First-principles data

- ilmenite NaBiO3 (R-3): SevenNet-l3i5 (machine-learned potential) cell volume per atom 15 Å³ per atom; vs measured: volume 14.30 Å³/atom (diffraction)
- S3SeZn4 (P-43m): rSCAN calculated energy gap 2.4 eV
- In5N3As2 (I-4m2): PET-OMat-S (machine-learned potential) second-order elastic constant C44 34.42 GPa, Poisson's ratio νH in the Hill approximation 0.344, calculated Vickers hardness (empirical relation) 4.169 GPa, polycrystalline longitudinal sound velocity 4.359 km/s, speed of sound (shear waves, polycrystal) 2.124 km/s, θD from elastic constants 258.4 K
- ZrTiO4 (P-4m2), at 8 GPa: RPBE (remark: doubtful) harmonic mean of the directional hole effective masses 1.553 m_e
- Cs2RbInF6 (Fm-3m), -4.5% uniaxial strain along [111], other dimensions held: PBEsol nearest-neighbor distance averaged over all atoms 2.344 Å, distance from rubidium to the closest atom in its first coordination shell 2.578 Å, d_max from Rb to its first coordination shell 2.578 Å
- AlAsInP (Pmm2), (001) plane strained biaxially by -1.5%: PBEsol calculated energy gap 0.9 eV
- ZrTi3Si4 (P21/m), +2.25% uniaxial strain along [010], other dimensions held: PBE (remark: doubtful: the average over energy may be far from the value at the Fermi level itself, and can even change the other way) DOS within ~0.4 eV of EF 0.413 states/eV per atom
- BaZnF4 (Cmc21), +1% uniaxial strain along [100], other dimensions held: PBEsol (remark: without LO-TO splitting) highest phonon wavenumber at q = 0 (without LO–TO splitting) 465 cm-1
- Al3V3N8 (aluminum vanadium nitride) (R-3m): PBE lattice parameter a 5.817 Å, unit-cell parameter c 14.09 Å, density 4.175 g cm⁻³, nearest-neighbor distance averaged over all atoms 1.882 Å, distance from nitrogen to the closest atom in its first coordination shell 1.814 Å, d_max from N to its first coordination shell 2.029 Å
- Ag3Bi2Ca3P (P-6): PBEsol (remark: doubtful) second-order elastic constant C44 36.45 GPa, Poisson's ratio νH in the Hill approximation 0.282, polycrystalline longitudinal sound velocity 3.772 km/s, speed of sound (shear waves, polycrystal) 2.077 km/s, θD from elastic constants 241.6 K
- La2NiZnSb4 (lanthanum nickel zinc antimonide) (P-4m2): r2SCAN+rVV10 DOS within ~0.2 eV of EF 0.317 states/eV per atom
- Mn-Co compound MnCo6 (Cmcm): MEAM (force field) cell volume per atom 11 Å³ per atom
- W-Rh-Pt compound W6RhPt (P4/mmm): r2SCAN DOS within ~0.2 eV of EF 0.830 states/eV per atom
- InGaN2 (indium gallium nitride) (R3m): PBEsol lowest ω_opt(Γ) (< 0 if imaginary) 102.9 cm-1
- Cd3S5TeZn3 (P3m1): PET-OMAD-S (machine-learned potential) cell volume per atom 23 Å³ per atom
- Nb2S2SeTe (P3m1): PBE DOS within ~0.2 eV of EF 0.996 states/eV per atom
- Sr3NbRu2O9 (Cmmm): MACE-MPA-0 (machine-learned potential) cell volume per atom 13 Å³ per atom
- germanium(II) telluride (F-43m): MACE-MPA-0 (machine-learned potential) (remark: doubtful: it includes the strain energy of another functional's geometry) formation energy from the elements 0.1 eV/atom; vs measured: GeTe (R3m): formation enthalpy -49.6 kJ/mol (at 298 K)
- TiVSi4 (Amm2), +1.5% uniaxial strain along [001]: PBE DOS within ~0.2 eV of EF 0.534 states/eV per atom, strain energy per atom 1.204 meV per atom, uniaxial stress (tension positive) 2.086 GPa
- Ge9C (Cm), +1.5% biaxial strain in the (010) plane: PET-MAD-S 1.6 (machine-learned potential) strain energy per atom 4.666 meV per atom, half-trace of the in-plane stress tensor (compression negative) 2.386 GPa
- MgTl2As2 (magnesium thallium arsenide) (R-3m): PBEsol+D3(BJ) formation energy from the elements -0.1 eV/atom
- wurtzite boron nitride, uniaxial strain ∥ [0001]: +3%, transverse dimensions constant: r2SCAN harmonic mean of the directional hole effective masses 0.662 m_e, strain energy per atom 16.23 meV per atom, uniaxial stress (tension positive) 28.10 GPa
- Pt4Tl2Bi3Br3 (platinum thallium bismuth bromide), ultrathin sheet: HSE06@PBE (remark: doubtful) electron affinity 3.7 eV
- La2FeAlO6 (P4/mmm): r2SCAN (remark: doubtful) formation energy from the elements -3.1 eV/atom
- HfTi3N2 (Pmn21), -2.4% biaxial strain in the (001) plane: PET-OMAD-S (machine-learned potential) cell volume per atom 13 Å³ per atom
- C4Si3Sn (P-43m), (111) plane strained biaxially by +1%: mBJ+SOC harmonic mean of the directional hole effective masses 0.693 m_e
- willemite-II trisilicon tetranitride, pressurized to 20 GPa: PBE static dielectric constant ε0 9; vs measured: Si3N4 (amorphous) at ambient pressure: static permittivity 7.5 (298 K)
- SrTiO3 (P4mm), +1.6% biaxial strain in the (001) plane: GW (G0W0@LDA) calculated minimum direct energy gap 3.679 eV; vs measured: unstrained SrTiO3 (cubic perovskite, Pm-3m): smallest direct gap 3.75 eV
- Mn-Cu-Hg-Al compound Mn3Cu3HgAl5 (P4mm): PBEsol cell volume per atom 13 Å³ per atom
- HfS3 (P21/m), -2% uniaxial strain along [001]: PBE+D3(BJ) strain energy per atom 1.534 meV per atom, uniaxial stress (tension positive) -1.181 GPa
- InAlN2 (indium aluminum nitride) (Pm): PET-OMat-S (machine-learned potential) cell volume per atom 11 Å³ per atom
- body-centered cubic titanium: CHGNet 0.3.0 (machine-learned potential) cell volume per atom 17 Å³ per atom; vs measured: volume 17.68 Å³/atom (298 K, diffraction)